Calculations on intermetallic HfAuAl (P6̄m2, No. 187) with r²SCAN yield an average volume per atom of 18.0 A^3/atom.
Experiment gives Au5Sn (R32) at ambient pressure a volume of 17.88 Å³/atom (diffraction). Calculations on ζ′-Au₅Sn (at p = 20 GPa) with GGA-PBEsol yield an average volume per atom of 16.1 A^3/atom.
Calculations on Rb₂HfBr₄I₂ (C2/m, No. 12) (under uniaxial strain of +1.2% in the [010] direction) with r²SCAN yield an average volume per atom of 38.4 A^3/atom.
Calculations on Cu₃AsTe₂Se₂ (C2, No. 5) with r²SCAN yield an average volume per atom of 23.9 A^3/atom.
Calculations on intermetallic SrZrNi₂ (P4/mmm, No. 123) with HSE yield an average volume per atom of 19.8 A^3/atom.
Calculations on the copper aluminum sulfide Cu₃AlS₄ (I4̄2m, No. 121) (under uniaxial strain of +1.5% in the [001] direction) with HISS yield an average volume per atom of 18.0 A^3/atom.
Calculations on intermetallic Zr₂AgIn (P4/mmm, No. 123) with PET-MAD-S 1.6 (machine-learned potential) yield an average volume per atom of 20.8 A^3/atom.
With MACE-MPA-0 (machine-learned potential), we obtain for the iron cobalt germanide FeCo₄Ge₃ (P4/mmm, No. 123) an average volume per atom of 11.8 A^3/atom.
Calculations on Ca₂La₄In₂SO (I4/mmm, No. 139) with r²SCAN yield an average volume per atom of 28.6 A^3/atom.
With PET-MAD-S 1.6 (machine-learned potential), we obtain for FrCsAt2 (P4/mmm) an average volume per atom of 58.6 A^3/atom.
Calculations on Sc₄Ti₂MgZnN₂ (I4/mmm, No. 139) with HSE yield an average volume per atom of 16.3 A^3/atom.
Calculations on antiperovskite La₃AlC with LAK yield an average volume per atom of 29.4 A^3/atom.
Calculations on Ga₂BiSbS₄ (P2, No. 3) with DFT-LDA yield an average volume per atom of 21.4 A^3/atom.
Calculations on intermetallic InAl₂ (R3̄m, No. 166) with r2SCAN+SOC yield an average volume per atom of 23.1 A^3/atom.
With TPSS, we obtain for intermetallic BaSr₃Pd (Pm3̄m, No. 221) an average volume per atom of 46.3 A^3/atom.
Calculations on intermetallic TaVIr₁₀ (C2/m, No. 12) with GGA-PBEsol (remark: doubtful: it relaxed to a cell whose proportions differ from the given one's by over 8%) yield an average volume per atom of 14.1 A^3/atom.
With r²SCAN, we obtain for La4SnPb3O4 (I4mm) an average volume per atom of 24.1 A^3/atom.
With OFR2, we obtain for Sc2N (P63mc) (+2.4% biaxial strain in the (11-20) plane) an average volume per atom of 16.5 A^3/atom.
With r²SCAN, we obtain for intermetallic YScAg₂ (P4/mmm, No. 123) an average volume per atom of 21.8 A^3/atom.
Calculations on intermetallic LaY₂Cu (P4mm, No. 99) with GGA-PBEsol yield an average volume per atom of 26.9 A^3/atom.
With PBEsol+D3(BJ), we obtain for tetrafluorogermane (GeF₄) (I4̄3m, No. 217) (at p = 6 GPa) an average volume per atom of 12.2 A^3/atom.
Calculations on CuPt-ordered InGaP2 (R3m) (+2% biaxial strain in the (10-10) plane) with BEEF-vdW yield an average volume per atom of 24.5 A^3/atom.
Calculations on the potassium magnesium silver telluride KMgAgTe₂ (I4̄m2, No. 119) with HSE yield an average volume per atom of 31.4 A^3/atom.
With GGA-PBEsol, we obtain for the manganese gallium germanide MnGaGe (P4/nmm, No. 129) an average volume per atom of 14.4 A^3/atom.
With r2SCAN0, we obtain for Ga₃BP₄ (P4̄m2, No. 115) an average volume per atom of 17.8 A^3/atom.
With DFT-LDA, we obtain for the molybdenum tungsten oxide MoWO₄ (P4̄2₁m, No. 113) an average volume per atom of 10.8 A^3/atom.
Calculations on TaZr2S5Se (P3m1) with r2SCAN+D3(BJ) yield an average volume per atom of 21.8 A^3/atom.
With SOGGA, we obtain for intermetallic Sc₂RuPt (P4/mmm, No. 123) (+1% (100) biaxial strain) an average volume per atom of 16.6 A^3/atom.
With r²SCAN, we obtain for CdSnPAs (I2₁2₁2₁, No. 24) (-1% (100) biaxial strain) an average volume per atom of 26.7 A^3/atom.
Calculations on BaSr3Co2Pd2N2 (Fmmm) with SG4 yield an average volume per atom of 20.3 A^3/atom.
Experimentally, SiS2 (I-42d) has a volume of 21.34 Å³/atom (diffraction). Calculations on HP3-silicon(IV) sulfide with PET-OMAD-S+D3(BJ) (machine-learned potential) yield an average volume per atom of 20.2 A^3/atom.
Measurements on unstrained Ni2In3 (P-3m1) find a volume of 17.65 Å³/atom (diffraction). Calculations on Ni2In3 (P-3m1) (+0.8% uniaxial strain along [11-20]) with DFT-LDA yield an average volume per atom of 16.9 A^3/atom.